{"formula": "Ni5PdGe3", "sg": "Amm2", "xc": "DFT-HSE06", "remark": "doubtful: it relaxed to a cell whose proportions differ from the given one's by over 8%", "ΔHf [eV/atom]": -0.40}
{"formula": "Sb4N6O", "sg": "Pnnm", "xc": "DFT-PBEsol", "transverse wave speed cT in a polycrystalline solid [km s⁻¹]": 2.206, "Debye temperature ΘD from the average sound velocity [K]": 265.9}
{"formula": "tetragonal CuBS2", "sg": "I-42d, #122", "xc": "DFT (LDA)", "theoretical smallest direct gap [eV]": 1.604, "expt.": "optical gap 3.61 eV (at an unstated temperature, by diffuse reflectance, on a powder)"}
{"formula": "C7H5NS5", "sg": "P-1", "xc": "r2SCAN+D4", "me* [m_e]": 1.64}
{"formula": "tetragonal MnLi2SiTe4", "sg": "I-42m, #121", "xc": "PET-OMat-S (machine-learned potential)", "average volume per atom [Å3/atom]": 30.0}
{"formula": "In7NAs6", "sg": "R3m", "case": "-1.6% biaxial strain in the (0001) plane", "xc": "MACE-MPA-0 (machine-learned potential)", "average volume per atom [Å3/atom]": 27.0}
{"formula": "monoclinic titanium zirconium molybdenum selenide (Ti2ZrMoSe8)", "sg": "P2/m, #10", "xc": "PBEsol+DMFT", "maximum long-time d-shell magnetic moment in the paramagnetic phase [Bohr magnetons]": 0.897, "maximum instantaneous local moment of a d shell [Bohr magnetons]": 2.027, "quasiparticle mass enhancement factor m*/mb": 1.611}
{"formula": "B2 PdAl", "sg": "Pm-3m, #221", "case": "(001)-plane biaxial strain: -0.8%", "xc": "optB88-vdW", "remark": "doubtful: the k-mesh, or the interpolation on it, may be too coarse", "average volume per atom [Å3/atom]": 14.6}
{"formula": "hexagonal hafnium molybdenum nitride (Hf4MoN3)", "sg": "P63/mmc, #194", "xc": "MACE-MPA-0 (machine-learned potential)", "ΔHf [eV/atom]": -1.32}
{"formula": "tetragonal potassium tantalum aluminum oxide (K2TaAlO6)", "sg": "P4/mmm, #123", "case": "67% unlike-species pairs, P4/mmm ordering", "xc": "DFT-HSE06", "remark": "doubtful: it includes the strain energy of another functional's geometry", "energy relative to the Fm-3m ordering [meV per atom]": 15.73}
{"formula": "epsilon-Ag3Sn", "xc": "SCAN", "N(E) within ~0.2 eV of EF [states/eV per atom]": 0.257}
{"formula": "monoclinic Y4Ag4Se3STe4", "sg": "Pm, #6", "xc": "DFT-HSE06", "theoretical energy band gap [eV]": 2.32}
{"formula": "NbNi4Co", "sg": "F-43m", "xc": "GAM", "N(E) within ~0.2 eV of EF [states/eV per atom]": 1.052, "spin polarization ratio near the Fermi energy [%]": -54.35, "maximum spin magnetic moment on a single atom [Bohr magnetons]": 1.771}
{"formula": "triclinic C10H12Cl2AgN4O2", "sg": "P-1, #2", "xc": "r2SCAN+D3(BJ)", "lattice constant a [Å]": 3.781, "length of lattice vector b [Å]": 7.408, "c-axis lattice parameter [Å]": 11.54, "D_calc [g/cm³]": 2.069, "average nearest-neighbor distance [Å]": 1.271, "minimum first-shell distance around N [Å]": 1.321}
{"formula": "rhombohedral La-Pd-Al compound LaPd4Al3", "sg": "R-3m, #166", "xc": "vdW-DF-C09", "N(E) within ~0.2 eV of EF [states/eV per atom]": 0.516}
{"formula": "tetragonal In4C2SSe", "sg": "I-4, #82", "xc": "optB88-vdW", "me* [m_e]": 0.03}
{"formula": "orthorhombic calcium bismuth indium sulfide (Ca2BiInS5)", "sg": "Cmc21, #36", "case": "at 4 gigapascals", "xc": "DFT-HSE06", "theoretical smallest direct gap [eV]": 2.796}
{"formula": "rhombohedral CoRh3P4S4", "sg": "R3, #146", "xc": "LC-ωPBE", "theoretical energy band gap [eV]": 6.69}
{"formula": "orthorhombic La-Sc-Al compound LaScAl4", "sg": "Pmma, #51", "xc": "DFT-r2SCAN", "lattice constant a [Å]": 5.488, "length of lattice vector b [Å]": 5.601, "c-axis lattice parameter [Å]": 7.878, "D_calc [g/cm³]": 4.002, "average nearest-neighbor distance [Å]": 2.871}
{"formula": "trigonal nickel disulphide", "sg": "P-3m1, #164", "xc": "DFT (LDA)", "remark": "doubtful: it relaxed to a cell whose proportions differ from the given one's by over 8%", "average volume per atom [Å3/atom]": 14.0, "expt.": "NiS2 (Pa-3): volume 15.33 Å³/atom (diffraction)"}
{"formula": "triclinic Sc2SnTeSe4", "sg": "P1, #1", "xc": "evGW0@r2SCAN", "theoretical energy band gap [eV]": 2.03}
{"formula": "monoclinic Au-In-Bi compound Au2InBi2", "sg": "P21/m, #11", "xc": "WC", "theoretical energy band gap [eV]": 0.00}
{"formula": "orthorhombic Ca-La-Al-Sn compound CaLaAlSn", "sg": "Amm2, #38", "xc": "DFT-r2SCAN", "K0 [GPa]": 49}
{"formula": "Tl3WO3F3", "sg": "R3", "case": "at 8 GPa", "xc": "DD-r2SCANH", "theoretical energy band gap [eV]": 4.26}